* rock salt columbium carbide, [110], [001] shear strain component = +1.12%: HISS calculated bandgap 0.00 eV; vs experiment: unstrained NbC (Fm-3m): band gap 0 eV (a metal, no gap)
* Cs2WCl4I2 in I4/mmm: HISS+SOC (remark: doubtful) calculated bandgap 1.78 eV
* orthorhombic intermetallic TaNbCo6 in Pmm2: r²SCAN calculated bandgap 0.00 eV
* D022 niobium trialuminide, (110) plane strained biaxially by +2%: HSE06 calculated bandgap 0.00 eV; vs experiment: unstrained NbAl3 (phase not stated): band gap 0 eV (metallic, no gap)
* orthorhombic Al4Se4TeS in Pmm2, (100) plane strained biaxially by +3%: GW (G0W0@r2SCAN) calculated bandgap 3.78 eV
* rhombohedral gold tantalum selenide (Au2TaSe) in R-3m: HISS calculated bandgap 0.00 eV
* monoclinic stannous sulfide in P2_1/m, (010) plane strained biaxially by +1.5%: HSE06 calculated bandgap 0.81 eV; vs experiment: unstrained SnS (Pnma): band gap 1.08 eV (300 K, optical absorption)
* monoclinic hafnium aluminum fluoride (HfAl2F8) in C2/m, (010) plane strained biaxially by +1%: GLLB-SC calculated bandgap 4.91 eV
* trigonal intermetallic MgIr2Sn2 in P-3m1: HSE06 calculated bandgap 0.00 eV
* rhombohedral indium lead molybdenum oxide (In2PbMo2O8) in R-3m: HSE06 calculated bandgap 2.93 eV
* tetragonal NdOI in P4/nmm: HISS calculated bandgap 4.77 eV
* rhombohedral lithium yttrium titanium oxide (LiYTi2O6) in R3, +1% [11-20] uniaxial strain, lateral dimensions fixed: HSE06 calculated bandgap 4.83 eV
* tetragonal intermetallic Sr2PtIn3Ga4 in P-4m2: HISS calculated bandgap 0.00 eV
* tetragonal intermetallic FeRh2In in P4/mmm, 120° spiral spin structure: LDA calculated bandgap 0.00 eV
* CaMg2MnSe4 in Fmmm: MN15 calculated bandgap 4.03 eV
* tetragonal intermetallic TaAu in P4/mmm: HSE12s calculated bandgap 0.00 eV
* rhombohedral Al3Se3S in R-3m: r²SCAN calculated bandgap 0.00 eV
* α-magnesium pyrovanadate in P2_1/c, uniaxial strain ε = -1% along [010]: LDA calculated bandgap 3.16 eV
* monoclinic Mg2Ni10As3P in C2, (010) plane strained biaxially by +3%: HSEsol calculated bandgap 0.00 eV
* Al6GaP4As3 in R3m: HSE06 calculated bandgap 1.79 eV
* ZnAs2 in Pa-3: HSE06 calculated bandgap 0.00 eV; vs experiment: ZnAs2 (P21/c): band gap 0.92 eV
* tetragonal TiGeO4 in I-4, ε_biax = +1.5% in the (001) plane, all other strains zero: HSE06 calculated bandgap 6.26 eV
* monoclinic tricalcium divanadate in C2/m, uniaxial strain ε = -2.25% along [010]: GW (G0W0@r2SCAN) calculated bandgap 5.80 eV; vs experiment: unstrained Ca3V2O8 (R3c): optical gap 3.5 eV (fundamental absorption boundary, optical absorption)
* NiGaSi2O6 in R3, R3 order with 50% unlike pairs: HSE06 calculated bandgap 0.96 eV